Simulation summary

According to PET-OMat-S (machine-learned potential), InOF (indium oxyfluoride) (Fddd) (+1.5% biaxial strain in (010), no Poisson relaxation) has an E_strained − E_unstrained of 5.079 meV/atom and a mean in-plane stress (negative in compression) of 3.979 GPa.

According to DFT-r2SCAN, MnRb₆O₄ (P6₃mc) has a largest local spin magnetic moment μ_spin of 4.370 Bohr magnetons.

According to DFT-PBEsol, NbTa₂Si₆ (C222) (+3% biaxial strain in (001), no Poisson relaxation) has a mean density of states in a window of roughly ±0.2 eV centred on EF of 0.361 states/eV per atom, an E_strained − E_unstrained of 33.72 meV/atom and a mean in-plane stress (negative in compression) of 11.85 GPa.

At the SevenNet-0 (machine-learned potential) level, Ba6PtSnO2 (P4/mmm) shows a G_Hill of 14.51 GPa, a Young's modulus (Voigt–Reuss–Hill average) of 39.32 GPa, a single-crystal elastic constant C11 of 63.89 GPa, a single-crystal elastic constant C12 of 35.86 GPa, a single-crystal elastic constant C13 of 35.12 GPa and a single-crystal elastic constant C33 of 65.23 GPa.

At the DFT-PBEsol level, 27R-silicon carbide shows a mean atomic volume of 10 Å³/atom. As measured, it has a volume of 10.34 Å³/atom (27-layer polytype, diffraction).

According to DFT-r2SCAN, Sn₆SiC₅ (Cm) (at p = 2 GPa) has a lattice constant a of 13.80 angstrom, a unit cell dimension b of 3.182 angstrom, a unit-cell parameter c of 10.81 angstrom, a calculated density of 6.482 g/cm3, a nearest-neighbor distance averaged over all atoms of 2.011 angstrom and a shortest Sn–neighbor distance in the first coordination shell of 2.117 angstrom.

At the WC level, a sheet of SnPbS₂ (biaxial strain ε∥ = +0.75%) shows a calculated minimum direct energy gap of 1.448 eV.

At the DFT-PBEsol level, Sn₂NiCo₂S₂ (C2/m) (uniaxial strain ε = +2% along [001]) shows a lattice constant a of 9.175 angstrom, a unit cell dimension b of 5.294 angstrom, a unit-cell parameter c of 5.441 angstrom, a calculated density of 7.400 g/cm3, a nearest-neighbor distance averaged over all atoms of 2.292 angstrom and a shortest S–neighbor distance in the first coordination shell of 2.150 angstrom.

According to DFT-PBEsol, ordered Sr₀.₅Ca₀.₅O (Pnma) has an effective mass of electrons of 0.40 m₀.

According to DFT-PBE, RbLiTa2O6 (Pmm2) has a mean atomic volume of 13 Å³/atom.

According to rSCAN, GaAl3B2As6 (Cm) (-0.5% biaxial strain in the (001) plane) has an effective mass of electrons of 0.24 m₀.

According to DFT-PBE, a sheet of Tl₂O (thallium(I) oxide) (biaxial strain ε∥ = +1.5%) has an E_vac − E_VBM of 4.7 eV.

At the RPBE level, a sheet of TiZrPtS₆ (biaxial strain ε∥ = +3%) shows an effective mass of electrons of 1.17 m₀.

At the DFT-PBEsol level, ordered Mg₀.₂₅Zn₀.₇₅O (Amm2) shows a lattice constant a of 3.236 angstrom, a unit cell dimension b of 6.451 angstrom, a unit-cell parameter c of 9.079 angstrom, a calculated density of 4.985 g/cm3, a nearest-neighbor distance averaged over all atoms of 1.969 angstrom and a shortest O–neighbor distance in the first coordination shell of 1.961 angstrom.

According to rSCAN, ordered K₀.₅Li₀.₅NbO₃ (C2) ((001)-plane biaxial strain: +1.6%) (remark: doubtful) has an effective mass of electrons of 3.74 m₀.

According to DFT (LDA), Ge₅Si (P-3m1) has a mean atomic volume of 22 Å³/atom.

According to DFT-HSE06, delta-vanadium(V) oxide (C2/c) has a calculated E_gap of 2.5 eV. When V2O5 (Pmmn) is measured, the band gap is 2.34 eV.

According to PET-OMAD-S (machine-learned potential), In₄BP₅ (Cm) (+2% biaxial strain in (001), no Poisson relaxation) has an E_strained − E_unstrained of 8.715 meV/atom and a mean in-plane stress (negative in compression) of 3.029 GPa.

At the PET-OMAD-S+D3(BJ) (machine-learned potential) level, Al₂In₅NAs₆ (Imm2) shows a lowest optical-branch frequency at the BZ center (negative for an imaginary mode) of 33.47 cm-1.

At the DFT-PBEsol level, a sheet of TiSSe shows a mean density of states in a window of roughly ±0.2 eV centred on EF of 0.269 states/eV per atom and a mean 2D Young's modulus of 64.56 N/m.

According to DFT-r2SCAN, a sheet of ordered Mg₀.₅Cd₀.₅Br₂ has an E_vac − E_VBM of 7.6 eV.

At the DFT-HSE06 level, Ag₂H₂OTe (Pm) (remark: doubtful: the step to a band edge, which was taken from another method's bands, may not hold here) shows a calculated E_gap of 0.8 eV.

At the DFT-PBEsol level, WReO6 (Pmma) (+2% uniaxial strain along [100]) shows a mean density of states in a window of roughly ±0.4 eV centred on EF of 0.136 states/eV per atom, an E_strained − E_unstrained of 3.908 meV/atom and a uniaxial stress (+ tensile, − compressive) of 4.687 GPa.

At the DFT-PBE level, AgAlTe2 (R3m) shows a mean density of states in a window of roughly ±0.2 eV centred on EF of 0.161 states/eV per atom and a ⟨vF⟩ of 3.036 10⁵ m/s.